NbMoO4 (Cmmm); PBEsol+DMFT at 600 K, paramagnetic; max. local √⟨m_z²⟩ (DMFT): 2.84 μ_B; largest long-lived local moment of the paramagnet along a single axis from dynamical mean-field theory: 2.64 μ_B; DMFT spectral gap in the paramagnetic state: 0.5 eV
Ca6VO8 (Fm-3m); HSE06 hybrid DFT (remark: the magnetic order is undecided); maximum local moment m_max: 0.80 μ_B; saturation magnetisation μ_0M_s: 0.00 T; energy change from FM to the most stable non-FM ordering: 0.0 meV per magnetic atom
NdNiSn(201) slab (Pnma), nonmagnetic calculation; r2SCAN meta-GGA; work function: 3.46 eV
Ti3GeO8 (Cmmm), (010) surface; r2SCAN meta-GGA; surface energy σ: 0.69 J m-2
Ga2SiTe (I-42d); HSEsol; net magnetic moment μ: 0.00 μB/atom
BaTi2O5 (Pnma); r2SCAN meta-GGA; mean atomic volume: 13.8 Å^3/atom; vs measured: BaTi2O5 (C2): volume = 12.70 Å³/atom (293 K, diffraction)
Ra4Ta4O11(001) slab (P4/mmm); r2SCAN meta-GGA; surface energy σ: 1.02 J m-2
Pd6CuTe (C2/m); r2SCAN meta-GGA; crystallographic density D_x: 11.21 g/cc; energy relative to competing phases: 31 meV atom⁻¹; crystal binding energy relative to isolated atoms: 4.00 eV/atom; Fermi-level density of states: 0.42 per eV per atom